Computed values

Q: What does r2SCAN give for a TaW3(0001) slab (R-3m) (5.6 Å thick film) (remark: doubtful: it includes the strain energy of another functional's geometry)?
A: The surface energy is 3.7 J/m².

Q: What does PBEsol give for a FePd(11-20) slab (R-3m) (5.4 Å thick film)?
A: The work function is 4.5 eV.

Q: What does revPBE+D3(BJ) give for a SrAg2As2(100) slab (P4/nmm) (11.0 Å thick film)?
A: The surface energy is 1.2 J/m².

Q: What does PBEsol give for a S dopant on a Cl site in ordered Cs0.5Rb0.5Cl (P4/mmm) (on 1 of 16 sublattice sites)?
A: The calculated widest gap near the Fermi level is 3.583 eV and the calculated gap between filled and empty levels is 0.323 eV.

Q: What does r2SCAN give for a neutral interstitial N atom in TiW (P21/m) (titanium-rich, 32 atoms/cell)?
A: The defect formation energy is -2.9 eV.

Experimentally, bulk BiSb3Te6 (alloy, R-3m) has a band gap of 0.17 eV (FTIR absorption edge).
Task: estimate the PBE+D3(BJ) result for an ultrathin sheet of BiSb3Te6 (Cm) (1 layer thick).
Answer: calculated band gap 0.8 eV

Task: estimate the MACE-MPA-0 (machine-learned potential) result for a neutral O vacancy (site 1 of 5) in MgLa2GeO6 (Pmm2) (30-site supercell, all Δμ = 0 relative to the elemental phases).
Answer: defect formation energy 4.1 eV

Q: What does vdW-DF-C09 give for a SrAg2Si2(100) slab (I4/mmm) (6.6 Å thick film) (remark: doubtful)?
A: The density of states within about 0.2 eV of the Fermi level is 0.353 states/eV per atom.